Computed values

| Compound | Case | observed | Method | Mean Fermi velocity [10⁵ m/s] | Largest spin moment on one atom [μB] | Energy relative to the unstrained cell [meV/atom] | Uniaxial stress, positive in tension [GPa] |
|---|---|---|---|---|---|---|---|
| NaCl-type TbN | uniaxially strained by +0.8% along [111] | unstrained TbN (Fm-3m): ordered moment = 7 μB (powder, for Tb, neutron diffraction) | DFT-PBE | 0.855 | 5.876 | 0.674 | 2.075 |